Benchmark for RbAu(SeO4)2 (C2/m)

Volume
- calculated, optB86b-vdW: 15.66 Å³/atom
- calculated, r²SCAN+rVV10: 15.07 Å³/atom
- calculated, DFT (r2SCAN): 15.83 Å³/atom
- expt.: 15.55 Å³/atom (diffraction)